Simulation summary

brannerite-type zinc metavanadate (C2/m) (ε_[010] = -1.2%, uniaxial) was studied in LDA, where its calculated band gap equals 2.06 eV. Experimentally, unstrained ZnV2O6 (C2/m) has a band gap of 2.09 eV (powder, diffuse reflectance).
the cesium rubidium platinum chloride Cs$_{3}$RbPt$_{2}$Cl$_{12}$ (P$\bar{4}$m2) was studied in HSE06, where its calculated band gap equals 3.43 eV.
Within rSCAN, HfTi2GeO8 (Cm) is found to have a calculated band gap of 2.78 eV.
barium metatitanate (I4/m) was studied in r²SCAN, where its calculated band gap equals 2.92 eV. When BaTiO3 (P4mm) is measured, the band gap is 3.2 eV.
the tungsten titanium vanadium silicide WTiV$_{2}$Si$_{4}$ (Pmm2) (biaxial ε$_{∥}$ = -2.25%, (100) plane) was studied in PW91, where its calculated band gap equals 0.00 eV.
TiSiC$_{2}$ (R3m) was studied in PBEsol, where its calculated band gap equals 1.22 eV.
Within HSE06, SnSi$_{5}$Ge$_{6}$ (P3m1) is found to have a calculated band gap of 0.33 eV.
Within PBE, ScBN$_{2}$ (Cm) is found to have a calculated band gap of 1.03 eV.
2H-copper indium oxide was studied in GW (G₀W₀@PBE), where its calculated band gap equals 1.51 eV.
LuCuSn (P63mc) (+1.6% biaxial strain in the (10-10) plane) was studied in PBE+rVV10L, where its calculated band gap equals 0.00 eV.
Within HSE06@PBE, the hafnium zirconium oxide HfZr$_{3}$O$_{8}$ (Cmmm) (P = 2 GPa) is found to have a calculated band gap of 5.45 eV.
sulvanite copper niobium sulfide (ε_[001] = -1%, uniaxial) was studied in HSEsol, where its calculated band gap equals 2.62 eV.
Within PBE, orthorhombic TbNi₄Si (#65) (+1% biaxial strain in (001), no Poisson relaxation) is found to have a calculated band gap of 0.00 eV.
SiO2 (C2) (-3% uniaxial strain along [010], other dimensions held) was studied in PBE0, where its calculated band gap equals 8.39 eV. Measurements on unstrained SiO2 (quartz, P3121) find a band gap of 9.0 eV (approximate).
Within PBEsol, intermetallic Cd$_{3}$Ga$_{5}$ (Pmm2) is found to have a calculated band gap of 0.00 eV.
the hafnium tin oxide Hf$_{3}$SnO$_{8}$ (I$\bar{4}$2m) was studied in HSE06+D3(BJ)-ATM, where its calculated band gap equals 5.23 eV.
Within WC, intermetallic Ir$_{5}$Sn$_{7}$ (I4mm) (biaxial ε$_{∥}$ = -1.5%, (001) plane) is found to have a calculated band gap of 0.00 eV.
InAlBN$_{3}$ (Cm) was studied in HSE06@PBE, where its calculated band gap equals 2.93 eV.
Within r2SCAN+D4, Al$_{4}$Te$_{2}$SeS (P3m1) is found to have a calculated band gap of 1.20 eV.
Within HSE06, the magnesium zinc oxide MgZnO$_{2}$ (Cmmm) is found to have a calculated band gap of 3.63 eV. Experimentally, Mg0.5Zn0.5O (alloy) has a band gap of 4.5 eV (film, metastable solid solution).
Within LDA, MgZnPI (P3m1) (biaxial ε$_{∥}$ = -0.8%, (0001) plane) is found to have a calculated band gap of 0.70 eV.
zinc-blende AlAs (F-43m) (-4.5% biaxial strain in the (001) plane, other dimensions held) was studied in GW (G₀W₀@PBE), where its calculated band gap equals 1.80 eV. When unstrained AlAs (zinc blende, F-43m) is measured, the band gap is 2.1 eV (photoresponse of surface barrier contact).
monoclinic AgInCl₄ (#12) (+1.5% biaxial strain in (100), no Poisson relaxation) was studied in PBE+D3(BJ), where its calculated band gap equals 1.75 eV.
Ta4BC (I422) was studied in r²SCAN, where its calculated band gap equals 0.00 eV.
Within HSE06@PBE, SrHgPBr (Pmm2) (ε_[010] = +2%, uniaxial) is found to have a calculated band gap of 0.97 eV.
the scandium indium nitride ScInN$_{2}$ (P4/mmm) was studied in HSE06, where its calculated band gap equals 1.68 eV.
Within r²SCAN, intermetallic Au$_{2}$Na (Fd$\bar{3}$m) (ε_[110] = +1.5%, uniaxial) is found to have a calculated band gap of 0.00 eV.
the indium gallium aluminum arsenide InGa$_{4}$AlAs$_{6}$ (P3m1) (ε_[0001] = -0.5%, uniaxial) was studied in HSE06@PBE, where its calculated band gap equals 1.03 eV.
Within HSE06@PBE, InAl4BN6 (P3m1) is found to have a calculated band gap of 2.28 eV.
the barium lead tin oxide BaPbSn$_{2}$O$_{6}$ (P4/mmm) was studied in HSE06, where its calculated band gap equals 2.86 eV.
rhombohedral lanthanum iron oxide (P = 6 GPa) was studied in PBEsol, where its calculated band gap equals 0.32 eV.
intermetallic Pt$_{2}$CuPb (Fm$\bar{3}$m) was studied in LDA, where its calculated band gap equals 0.00 eV.